Calculated properties

1. monoclinic Cr₂O₇Sc₂ (C2/m, No. 12): r²SCAN+U max. atomic moment 1.49 Bohr magnetons, magnetization 0.00 T, energy change from FM to the most stable non-FM ordering -53 meV per magnetic atom
2. Cs3NiO3 (Amm2): r2SCAN max. atomic moment 1.66 Bohr magnetons, magnetization 0.00 T, energy change from FM to the most stable non-FM ordering -4 meV per magnetic atom
3. trigonal As₂CrMn (P3̄m1, No. 164): PBE max. atomic moment 2.76 Bohr magnetons, magnetization 0.95 T, abs(P(EF)) 18 %, energy change from FM to the most stable non-FM ordering 17 meV per magnetic atom
4. tetragonal F₁₃Rb₄Ti₃ (I4̄, No. 82): r²SCAN+U (remark: the magnetic order is undecided) max. atomic moment 0.71 Bohr magnetons, magnetization 0.10 T, energy change from FM to the most stable non-FM ordering 0.0 meV per magnetic atom
5. orthorhombic CoF₄K (Pmm2, No. 25): HSE06 max. atomic moment 3.14 Bohr magnetons, magnetization 0.09 T, energy change from FM to the most stable non-FM ordering -77 meV per magnetic atom
6. triclinic CrF₆Nb (P1̄, No. 2): r²SCAN+U max. atomic moment 3.13 Bohr magnetons, magnetization 0.50 T, energy change from FM to the most stable non-FM ordering 4.3 meV per magnetic atom
7. hexagonal LiScTl (P6₃/mmc, No. 194): r2SCAN max. atomic moment 0.16 Bohr magnetons, magnetization 0.05 T, abs(P(EF)) 44 %, energy change from FM to the most stable non-FM ordering 1.4 meV per magnetic atom
8. orthorhombic MnSi₆Ti₂ (C222, No. 21): r2SCAN max. atomic moment 2.27 Bohr magnetons, magnetization 0.18 T, abs(P(EF)) 19 %, energy change from FM to the most stable non-FM ordering 0.0 meV per magnetic atom
9. CeMnAsO (P4/nmm): r2SCAN max. atomic moment 3.86 Bohr magnetons, magnetization 0.00 T [measured: ordered moment 3.32 μB (for Mn, at 2 K, by neutron diffraction, on a powder)]
10. orthorhombic S₅Th₂V (Pbam, No. 55): r2SCAN (remark: the magnetic order is undecided) max. atomic moment 2.20 Bohr magnetons, magnetization 0.00 T, energy change from FM to the most stable non-FM ordering -0.5 meV per magnetic atom
11. tetragonal molybdenum oxytrifluoride (MoOF₃) (I4mm, No. 107): r²SCAN+D4 max. atomic moment 0.40 Bohr magnetons, magnetization 0.00 T, energy change from FM to the most stable non-FM ordering -92 meV per magnetic atom
12. Sc3Hg4C (Immm): r2SCAN max. atomic moment 0.24 Bohr magnetons, magnetization 0.08 T, abs(P(EF)) 19 %, energy change from FM to the most stable non-FM ordering 1 meV per magnetic atom
13. orthorhombic F₇Mn₂OTl (Imm2, No. 44): r²SCAN+U (remark: the magnetic order is undecided) max. atomic moment 3.31 Bohr magnetons, magnetization 0.63 T, energy change from FM to the most stable non-FM ordering 1 meV per magnetic atom
14. rutile-type vanadium(II) fluoride: r2SCAN max. atomic moment 2.26 Bohr magnetons, magnetization 0.00 T, energy change from FM to the most stable non-FM ordering -8 meV per magnetic atom
15. orthorhombic iron(II) molybdate (FeMoO₄) (Cmmm, No. 65): r²SCAN+U max. atomic moment 3.98 Bohr magnetons, magnetization 0.00 T, energy change from FM to the most stable non-FM ordering -80 meV per magnetic atom
16. tetragonal FeLaN₂Na (I4mm, No. 107): r2SCAN max. atomic moment 2.85 Bohr magnetons, magnetization 0.00 T, abs(P(EF)) 0.0 %, energy change from FM to the most stable non-FM ordering -6 meV per magnetic atom